| compound | symmetry | system | expt. | functional | remark | result |
|---|---|---|---|---|---|---|
| Ag2CrNiO4 | #15 | - | - | PBE+U | - | magnetic moment 0.5 μB/atom |
| CaPbSe2 | R-3m | - | - | MACE-MPA-0 (machine-learned potential) | - | bulk modulus 44 GPa |
| Ni2CoPtAl4 | #123 | - | - | MACE-MPA-0 (machine-learned potential) | - | shear modulus (Hill average) 67.23 GPa; Young's modulus (Hill average) 179.8 GPa; elastic constant C11 246.2 GPa; elastic constant C12 144.7 GPa; elastic constant C13 165.3 GPa; elastic constant C33 213.7 GPa |
| Cd2CaN2 | #139 | - | - | DFT (PBEsol) | - | density of states within about 0.2 eV of the Fermi level 0.442 states/eV per atom |
| CsI3 | I4/mmm | - | - | PBE+D3(BJ) | doubtful | density of states within about 0.2 eV of the Fermi level 1.175 states/eV per atom |
| GaCl3 | - | sheet | - | WC | - | calculated band gap 3.9 eV |
| Ag5Pb2O6 | #162 | -1.5% biaxial strain in the (11-20) plane | unstrained Ag5Pb2O6 (P-31m): band gap = 0 eV (a metal, no gap) | WC | - | calculated band gap 0.0 eV |
| WSiC2 | P63mc | -1% biaxial strain in the (0001) plane | - | DFT (PBE) | - | lowest optical phonon at the zone centre (negative if imaginary) 59.62 cm⁻¹ |
| wurtzite GaAs | P63mc | - | GaAs (phase not stated): band gap = 1.4 eV (cesiated surface) | DFT (PBEsol) | - | calculated band gap 0.3 eV |
| beta-NaFeO2-type ZnGeN2 | - | - | - | PET-OMat-S (machine-learned potential) | - | formation energy -0.2 eV/atom |
| PrPtGa3 | #119 | - | - | DFT (PBEsol) | - | density 9.816 g/cm³; mean distance to the nearest neighbour 2.629 Å; lattice constant a 4.137 Å; lattice constant c 10.78 Å; mean distance from the Pr site to its 16 nearest neighbours 3.284 Å |
| MgZn7S6Se2 | #156 | -1.5% biaxial strain in the (0001) plane | - | DFT (PBEsol) | - | volume 20 Å³/atom |